First-principles data

PbSnNa2I6 (P4/mmm) by PBEsol → conduction-band effective mass 0.10 m_0
In3Ga2AlP6 (Cm), on the lattice of In3Ga2AlAs6 by PBEsol+D3(BJ) (remark: doubtful: the gap is so narrow that the bands may be inverted) → direction-averaged hole mass m_h (harmonic mean) 0.074 m_0
cubic columbium carbide, -1.5% biaxial strain in the (111) plane by MACE-MPA-0 (machine-learned potential) → average volume per atom 11 Å³ per atom; vs expt.: unstrained NbC (Fm-3m): volume 11.16 Å³/atom (diffraction)
MoTiN2 (P-6), -1% uniaxial strain along [11-20] by PBE → strain-induced change in total energy 1.169 meV atom⁻¹, uniaxial stress (tension positive) -3.451 GPa
AlSc2N3 (Immm) by PBE → direction-averaged hole mass m_h (harmonic mean) 0.392 m_0
zinc-blende InP (F-43m) by PBE+D3(BJ) → isotropic Poisson ratio (VRH) 0.291, Vickers hardness predicted by an empirical model 4.799 GPa, v_L (polycrystal) 4.773 km/s, transverse acoustic velocity v_T in polycrystalline form 2.593 km/s, Debye temperature derived from elastic moduli 292.2 K; vs expt.: Poisson's ratio 0.37 (zincblende, single crystal, 300 K, stress and strain within (111) plane, derived from measured elastic constants, ultrasound velocity), Knoop hardness 535 kgf/mm² (cubic, 298 K), longitudinal speed of sound 4.99 km/s, transverse speed of sound 3.1 km/s (zincblende, 300 K), Debye temperature 420 K (cubic, 300 K)
TlBPAs (R3m), -2% biaxial strain in the (11-20) plane by PET-OMAD-S (machine-learned potential) → average volume per atom 19 Å³ per atom
VTaSe5 (I4mm) by PET-OMAD-S (machine-learned potential) → average volume per atom 36 Å³ per atom
Ga2SeS (P-3m1), P-3m1 order with 17% unlike pairs by PBE+D3(BJ) → formation enthalpy -0.6 eV/atom
Sc2Ge2Te5 (P-3m1), +1% biaxial strain in the (11-20) plane by LDA → calculated E_gap 0.7 eV
SnSi2O6 (C222), -2.4% uniaxial strain along [010] by HSE06@PBE → calculated E_gap 5.2 eV
W2NCl8 (P-1), +2% biaxial strain in the (001) plane, other dimensions held by rev-vdW-DF2 (remark: doubtful) → electronic DOS in a window of about ±0.4 eV centered on the Fermi energy 0.427 states/eV per atom
B2 nickel monoaluminide, +1% biaxial strain in the (001) plane, other dimensions held by PBE → electronic DOS in a window of about ±0.2 eV centered on the Fermi energy 0.433 states/eV per atom, average v_F 7.181 10⁵ m/s, strain-induced change in total energy 2.313 meV atom⁻¹, average in-plane stress (σ_xx + σ_yy)/2 (tensile > 0) 3.171 GPa
matlockite-type BaFCl (P4/nmm) by PBE → frequency of the lowest Γ-point optical mode (negative values denote imaginary frequencies) 75.94 cm-1, direction-averaged optical dielectric constant 2.923, directionally averaged long-wavelength refractive index 1.710, birefringence Δn (n_e − n_o) -0.012; vs expt.: refractive index 1.64 (tetragonal, at 589 nm)
In2PSb (R3m), +1.5% uniaxial strain along [0001], other dimensions held by r²SCAN → electronic DOS in a window of about ±0.2 eV centered on the Fermi energy 0.028 states/eV per atom
GaSBr, free-standing 2D crystal, -0.5% biaxial strain in its plane by PET-MAD-S 1.6 (machine-learned potential) → frequency of the lowest Γ-point optical mode (negative values denote imaginary frequencies) 50.15 cm-1
cubic CaZrO3 (Pm-3m) by PBEsol → conduction-band effective mass 0.50 m_0
Zr3HfO8 (Amm2), -3% uniaxial strain along [100] by PBE → average volume per atom 11 Å³ per atom
ordered AlAs0.5Sb0.5 (P3m1), -3% biaxial strain in the (0001) plane by r2SCAN+D3(BJ) → calculated minimum direct energy gap 1.012 eV
MoHfN2 (P-6m2), +1.5% shear strain between [11-20] and [0001] by PBEsol → electronic DOS in a window of about ±0.2 eV centered on the Fermi energy 0.279 states/eV per atom, average v_F 2.495 10⁵ m/s, strain-induced change in total energy 1.478 meV atom⁻¹, tangential stress 2.933 GPa
Fe2Ni (I4/mmm), +1.6% biaxial strain in the (001) plane by PBE → calculated E_gap 0.0 eV
ordered Sc0.6In0.4N (R-3m) by MACE-MPA-0+D3(BJ) (machine-learned potential) → average volume per atom 12 Å³ per atom
Pt2FeMn (P4/mmm) by PET-OMat-S (machine-learned potential) → average volume per atom 13 Å³ per atom
Cu3AuMg2 (R-3m), +1.5% biaxial strain in the (0001) plane by SevenNet-l3i5 (machine-learned potential) → strain-induced change in total energy 2.823 meV atom⁻¹, average in-plane stress (σ_xx + σ_yy)/2 (tensile > 0) 1.895 GPa